Computed values

Formula, Space group, System, Functional, Remark, Atomic volume [Å3/atom], measured
rock-salt InAs, Fm-3m, -4.5% uniaxial strain along [110], HSE06 hybrid DFT, -, 22.5, unstrained InAs (F-43m): volume 27.79 Å³/atom (diffraction)
SnPb7Te8, "Fm-3m, No. 225", -, GGA-PBEsol, -, 33.2, -
Ag2SrGeSi, "Fmm2, No. 42", -, GGA-PBEsol, -, 20.2, -
CuBa2O3, "Immm, No. 71", -, r2SCAN meta-GGA, -, 17.0, -
TiTaCo2Si2, Amm2, -, HISS+SOC, -, 12.7, -
calcium peroxide, "C2/c, No. 15", -, GGA-PBEsol, -, 12.1, -
CuC2N3, Cmcm, +1% biaxial strain in the (010) plane, DFT-LDA, doubtful: it relaxed to a cell whose proportions differ from the given one's by over 8%, 12.2, -
AuRhHf4, "P4/mmm, No. 123", -, r2SCAN meta-GGA, -, 19.5, -